Simulation summary

Task: estimate the DFT (r2SCAN) result for Li2Be2PAs (P-6m2, No. 187).
Answer: orientation-averaged phonon thermal conductivity at 300 K 4.375 W m⁻¹ K⁻¹, in-plane (⊥ c) lattice thermal conductivity at 300 K 6.078 W m⁻¹ K⁻¹, lattice thermal conductivity in the c direction at 300 K 0.971 W m⁻¹ K⁻¹ and direction-averaged lattice contribution to the thermal conductivity at 300 K with every element isotopically pure 4.402 W m⁻¹ K⁻¹

Q: What does DFT-PBEsol give for YLuNi2Sb2 (P-4m2, No. 115) (periodic 2/2 multilayer)?
A: The orientation-averaged phonon thermal conductivity at 300 K is 6.409 W m⁻¹ K⁻¹, the in-plane (⊥ c) lattice thermal conductivity at 300 K is 6.937 W m⁻¹ K⁻¹, the lattice thermal conductivity in the c direction at 300 K is 5.353 W m⁻¹ K⁻¹ and the direction-averaged lattice contribution to the thermal conductivity at 300 K with every element isotopically pure is 6.496 W m⁻¹ K⁻¹.

Q: What does PET-OMat-S+D3(BJ) (machine-learned potential) give for SiP (P-3m1, No. 164) ((0001) plane strained biaxially by -0.5%)?
A: The orientation-averaged phonon thermal conductivity at 300 K is 63.38 W m⁻¹ K⁻¹, the in-plane (⊥ c) lattice thermal conductivity at 300 K is 91.90 W m⁻¹ K⁻¹, the lattice thermal conductivity in the c direction at 300 K is 6.343 W m⁻¹ K⁻¹ and the direction-averaged lattice contribution to the thermal conductivity at 300 K with every element isotopically pure is 65.08 W m⁻¹ K⁻¹.

Q: What does PET-OMAD-S (machine-learned potential) give for ZrTiHf2O8 (Immm)?
A: The orientation-averaged phonon thermal conductivity at 300 K is 7.236 W m⁻¹ K⁻¹ and the direction-averaged lattice contribution to the thermal conductivity at 300 K with every element isotopically pure is 7.259 W m⁻¹ K⁻¹.

Q: What does PET-OMat-S (machine-learned potential) give for HfSn3O8 (P2/m)?
A: The orientation-averaged phonon thermal conductivity at 300 K is 21.26 W m⁻¹ K⁻¹ and the direction-averaged lattice contribution to the thermal conductivity at 300 K with every element isotopically pure is 21.85 W m⁻¹ K⁻¹.

Task: estimate the DFT-PBEsol result for CdAlSbSe (R3m, No. 160) (remark: doubtful).
Answer: orientation-averaged phonon thermal conductivity at 300 K 7.873 W m⁻¹ K⁻¹, in-plane (⊥ c) lattice thermal conductivity at 300 K 8.426 W m⁻¹ K⁻¹, lattice thermal conductivity in the c direction at 300 K 6.766 W m⁻¹ K⁻¹ and direction-averaged lattice contribution to the thermal conductivity at 300 K with every element isotopically pure 8.016 W m⁻¹ K⁻¹

Q: What does PET-OMAD-S (machine-learned potential) give for B1 BaSe?
A: The orientation-averaged phonon thermal conductivity at 300 K is 6.178 W m⁻¹ K⁻¹ and the direction-averaged lattice contribution to the thermal conductivity at 300 K with every element isotopically pure is 6.278 W m⁻¹ K⁻¹.

Q: What does DFT (r2SCAN) give for InGa3Al3N7 (R3m, No. 160) (remark: doubtful)?
A: The orientation-averaged phonon thermal conductivity at 300 K is 70.85 W m⁻¹ K⁻¹, the in-plane (⊥ c) lattice thermal conductivity at 300 K is 91.53 W m⁻¹ K⁻¹ and the direction-averaged lattice contribution to the thermal conductivity at 300 K with every element isotopically pure is 75.39 W m⁻¹ K⁻¹.

Task: estimate the PET-MAD-S 1.6 (machine-learned potential) result for ordered Sc0.5Al0.5N (R3m, No. 160) (+1% axial strain in the [0001] direction).
Answer: orientation-averaged phonon thermal conductivity at 300 K 76.29 W m⁻¹ K⁻¹, in-plane (⊥ c) lattice thermal conductivity at 300 K 88.71 W m⁻¹ K⁻¹, lattice thermal conductivity in the c direction at 300 K 51.45 W m⁻¹ K⁻¹ and direction-averaged lattice contribution to the thermal conductivity at 300 K with every element isotopically pure 76.34 W m⁻¹ K⁻¹

Q: What does PET-OMat-S+D3(BJ) (machine-learned potential) give for ordered In0.75Al0.25N (P-43m, No. 215)?
A: The orientation-averaged phonon thermal conductivity at 300 K is 72.63 W m⁻¹ K⁻¹ and the direction-averaged lattice contribution to the thermal conductivity at 300 K with every element isotopically pure is 73.64 W m⁻¹ K⁻¹.

Q: What does DFT-PBEsol give for BeTe (F-43m, No. 216) (-0.5% axial strain in the [001] direction)?
A: The orientation-averaged phonon thermal conductivity at 300 K is 86.11 W m⁻¹ K⁻¹, the in-plane (⊥ c) lattice thermal conductivity at 300 K is 86.62 W m⁻¹ K⁻¹, the lattice thermal conductivity in the c direction at 300 K is 85.09 W m⁻¹ K⁻¹ and the direction-averaged lattice contribution to the thermal conductivity at 300 K with every element isotopically pure is 176.8 W m⁻¹ K⁻¹.

Experimentally, InAs (P63mc) has a thermal conductivity of 14 W/(m K) (nanostructure, 70 nm, along c, 295 K, 3-omega on suspended single nanowires).
Task: estimate the PET-OMAD-S (machine-learned potential) result for wurtzite InAs (P63mc) (-1.5% biaxial strain in the (0001) plane).
Answer: orientation-averaged phonon thermal conductivity at 300 K 18.18 W m⁻¹ K⁻¹, in-plane (⊥ c) lattice thermal conductivity at 300 K 17.27 W m⁻¹ K⁻¹, lattice thermal conductivity in the c direction at 300 K 19.99 W m⁻¹ K⁻¹ and direction-averaged lattice contribution to the thermal conductivity at 300 K with every element isotopically pure 18.20 W m⁻¹ K⁻¹

Task: estimate the DFT (r2SCAN) result for Zn4SSe3 (P-43m) (at 4 GPa).
Answer: orientation-averaged phonon thermal conductivity at 300 K 16.97 W m⁻¹ K⁻¹ and direction-averaged lattice contribution to the thermal conductivity at 300 K with every element isotopically pure 17.82 W m⁻¹ K⁻¹

Task: estimate the DFT (r2SCAN) result for ordered Sc0.5Ga0.5N (R-3m, No. 166) (-2% axial strain in the [0001] direction).
Answer: orientation-averaged phonon thermal conductivity at 300 K 13.76 W m⁻¹ K⁻¹, in-plane (⊥ c) lattice thermal conductivity at 300 K 14.40 W m⁻¹ K⁻¹, lattice thermal conductivity in the c direction at 300 K 12.48 W m⁻¹ K⁻¹ and direction-averaged lattice contribution to the thermal conductivity at 300 K with every element isotopically pure 13.86 W m⁻¹ K⁻¹

Task: estimate the DFT-PBEsol result for In3Al5P6As2 (R3m, No. 160) (remark: doubtful).
Answer: orientation-averaged phonon thermal conductivity at 300 K 18.94 W m⁻¹ K⁻¹, lattice thermal conductivity in the c direction at 300 K 9.190 W m⁻¹ K⁻¹ and direction-averaged lattice contribution to the thermal conductivity at 300 K with every element isotopically pure 18.97 W m⁻¹ K⁻¹

Q: What does DFT (r2SCAN) give for ordered Mg0.4Zn0.6O (I-4m2, No. 119) (P = 1.5 GPa)?
A: The orientation-averaged phonon thermal conductivity at 300 K is 29.24 W m⁻¹ K⁻¹, the in-plane (⊥ c) lattice thermal conductivity at 300 K is 34.20 W m⁻¹ K⁻¹ and the direction-averaged lattice contribution to the thermal conductivity at 300 K with every element isotopically pure is 31.49 W m⁻¹ K⁻¹.

Task: estimate the PET-OMAD-S (machine-learned potential) result for TlInS2-II.
Answer: orientation-averaged phonon thermal conductivity at 300 K 1.317 W m⁻¹ K⁻¹, in-plane (⊥ c) lattice thermal conductivity at 300 K 1.425 W m⁻¹ K⁻¹, lattice thermal conductivity in the c direction at 300 K 1.103 W m⁻¹ K⁻¹ and direction-averaged lattice contribution to the thermal conductivity at 300 K with every element isotopically pure 1.319 W m⁻¹ K⁻¹

When GeO2 (P42/mnm) is measured, the thermal conductivity is 52.9 W/(m K) (film, 1100 nm, along c, 300 K, time-domain thermoreflectance).
Q: What does DFT-PBEsol give for GeO2 (Fddd, No. 70)?
A: The orientation-averaged phonon thermal conductivity at 300 K is 31.17 W m⁻¹ K⁻¹, the in-plane (⊥ c) lattice thermal conductivity at 300 K is 32.04 W m⁻¹ K⁻¹, the lattice thermal conductivity in the c direction at 300 K is 29.43 W m⁻¹ K⁻¹ and the direction-averaged lattice contribution to the thermal conductivity at 300 K with every element isotopically pure is 32.12 W m⁻¹ K⁻¹.

As measured, GaSe (P-6m2) has a thermal conductivity of 2 W/(m K) (single crystal, along c, 300 K, read from curves of Guseinov & Rasulov 1966).
Task: estimate the PET-MAD-S 1.6 (machine-learned potential) result for GaSe (Pnnm).
Answer: orientation-averaged phonon thermal conductivity at 300 K 5.367 W m⁻¹ K⁻¹ and direction-averaged lattice contribution to the thermal conductivity at 300 K with every element isotopically pure 5.460 W m⁻¹ K⁻¹

Q: What does PET-OMat-S (machine-learned potential) give for TiSi3C4 (P-4m2) (at 16 GPa)?
A: The orientation-averaged phonon thermal conductivity at 300 K is 111.5 W m⁻¹ K⁻¹, the in-plane (⊥ c) lattice thermal conductivity at 300 K is 144.7 W m⁻¹ K⁻¹, the lattice thermal conductivity in the c direction at 300 K is 45.14 W m⁻¹ K⁻¹ and the direction-averaged lattice contribution to the thermal conductivity at 300 K with every element isotopically pure is 124.9 W m⁻¹ K⁻¹.

In the lab, unstrained AlP (sphalerite, F-43m) shows a thermal conductivity of 92 W/(m K) (300 K). In the lab, unstrained AlP (zincblende, F-43m) shows a thermal conductivity of 0.9 W/(cm K).
Task: estimate the PET-OMat-S (machine-learned potential) result for 2H-AlP ((0001) plane strained biaxially by -0.8%).
Answer: orientation-averaged phonon thermal conductivity at 300 K 80.08 W m⁻¹ K⁻¹, in-plane (⊥ c) lattice thermal conductivity at 300 K 80.89 W m⁻¹ K⁻¹, lattice thermal conductivity in the c direction at 300 K 78.45 W m⁻¹ K⁻¹ and direction-averaged lattice contribution to the thermal conductivity at 300 K with every element isotopically pure 80.08 W m⁻¹ K⁻¹

Q: What does PET-OMAD-S (machine-learned potential) give for ordered AlP0.25As0.75 (R3m, No. 160) ((0001) plane strained biaxially by +1%)?
A: The orientation-averaged phonon thermal conductivity at 300 K is 41.23 W m⁻¹ K⁻¹, the in-plane (⊥ c) lattice thermal conductivity at 300 K is 46.41 W m⁻¹ K⁻¹ and the direction-averaged lattice contribution to the thermal conductivity at 300 K with every element isotopically pure is 41.23 W m⁻¹ K⁻¹.

Q: What does PET-MAD-S 1.6 (machine-learned potential) give for ScGa2Cu3O6 (C2/m)?
A: The orientation-averaged phonon thermal conductivity at 300 K is 14.56 W m⁻¹ K⁻¹ and the direction-averaged lattice contribution to the thermal conductivity at 300 K with every element isotopically pure is 14.71 W m⁻¹ K⁻¹.

Task: estimate the PET-OMAD-S (machine-learned potential) result for Mg2PbS3 (P-3m1, No. 164) ((0001) plane strained biaxially by -1%).
Answer: orientation-averaged phonon thermal conductivity at 300 K 2.562 W m⁻¹ K⁻¹, in-plane (⊥ c) lattice thermal conductivity at 300 K 2.786 W m⁻¹ K⁻¹, lattice thermal conductivity in the c direction at 300 K 2.113 W m⁻¹ K⁻¹ and direction-averaged lattice contribution to the thermal conductivity at 300 K with every element isotopically pure 2.580 W m⁻¹ K⁻¹